First-principles data

Calculations on CoPd5 [P-62m, No. 189] (under biaxial strain of +2.25% in the (10-10) plane, other dimensions fixed) with MEAM (force field) (remark: without LO-TO splitting) yield a top optical phonon of 208 cm-1.
With GGA-PBEsol, we obtain for AgLiMgO2 [C2/m, No. 12] (remark: doubtful) a hole mass (harmonic mean over directions) of 1.619 m_e.
With GGA-PBEsol, we obtain for PbSbO2F [P21/m, No. 11] a lowest optical phonon at the zone centre (negative if imaginary) of 43.28 cm⁻¹, a mean electronic relative permittivity of 4.725 and a long-wavelength refractive index (mean over directions) of 2.174.
With PET-MAD-S 1.6 (machine-learned potential), we obtain for Ra2LaMoO6 [Fm-3m, No. 225] ((001) biaxial strain, ε = -1%) a lowest optical phonon at the zone centre (negative if imaginary) of -40.21 cm⁻¹.
With BEEF-vdW, we obtain for ordered Mg0.25Hg0.5Zn0.25Te0.5S0.5 [Fmm2, No. 42] a bulk modulus of 40 GPa.
Calculations on MgLuNi2P2 [P-3m1, No. 164] with SevenNet-l3i5 (machine-learned potential) (remark: without LO-TO splitting) yield a top optical phonon of 370 cm-1.
Calculations on Ta2WSi6 [C222] with PBEsol+SOC yield a density of states within about 0.2 eV of the Fermi level of 0.281 states/eV per atom.
Calculations on MgAg2SnTe4 [I-4, No. 82] with HSE yield a calculated band gap of 1.13 eV.
Calculations on Sr2Au [I4/mcm, No. 140] with OFR2 yield a calculated band gap of 0.00 eV.
Calculations on rock-salt CaO ((111) biaxial strain, ε = -1.6%) with DFT-LDA yield a volume of 12.8 Å³/atom. Measurements on unstrained CaO (Fm-3m) find a volume of 13.91 Å³/atom (diffraction).
With GGA-PBEsol, we obtain for Zr3RuCd2 [P4/mmm] (on the lattice of Ti3RuCd2) a lowest optical phonon at the zone centre (negative if imaginary) of 82.63 cm⁻¹.
With DFT-LDA, we obtain for HgSe [Cmc21, No. 36] a highest zone-centre vibration of the computed cell of 202.5 cm⁻¹.